DFT results

* Cs$_3$CuCl$_2$F$_3$ (P$\bar{1}$): r2SCAN meta-GGA (remark: the magnetic order is undecided) largest atomic magnetic moment 0.75 Bohr magnetons, magnetization 0.05 T, E(lowest non-FM order) − E(FM) 0.0 meV per magnetic atom
* Cs$_2$NiO$_3$ (Cmcm): r²SCAN+rVV10 density 4.79 g/cm3, decomposition energy (negative if stable) 69 meV per atom, atomization energy per atom 3.77 eV atom⁻¹
* Mg(OH)$_2$ (magnesium hydroxide) (Pmc2$_1$): r²SCAN+rVV10 heat of formation -1.86 eV atom⁻¹; vs experiment: Mg(OH)2 (P-3m1): formation enthalpy -924.3 kJ/mol (at 298 K)
* CrB-type vanadium monoboride: DFT (PBE) heat of formation -0.86 eV atom⁻¹; vs experiment: formation enthalpy -33.1 kcal/mol (298 K)
* K$_4$O$_3$ (P4/mbm): DFT (PBE) magnetic moment per atom 0.00 μ_B/atom
* Nb$_3$Ni$_3$SiB$_2$ (P$\bar{6}$2m): r2SCAN meta-GGA heat of formation -0.58 eV atom⁻¹
* K$_2$Pd$_3$S$_4$ (Fddd): HSE06 hybrid DFT calculated minimum direct band gap 2.27 eV
* TlScZrS$_6$ (C2/c): r²SCAN+rVV10 density 4.49 g/cm3, decomposition energy (negative if stable) 26 meV per atom, atomization energy per atom 4.77 eV atom⁻¹
* Li$_3$(CN$_2$)(OCN) (P3m1): r2SCAN meta-GGA heat of formation -0.85 eV atom⁻¹
* Li2EuO2 (P-3m1): r2SCAN meta-GGA modulus of elasticity in shear 60.6 GPa, Young's modulus 147 GPa
* Ho$_4$OsZn$_3$ (Cmmm): r2SCAN meta-GGA mean atomic volume 21.3 Å³ per atom
* beta-magnesium arsenide (P$\bar{3}$m1): diffusion Monte Carlo on cohesion (with LDA's fixed nodes) DMC cohesive energy 2.83 eV atom⁻¹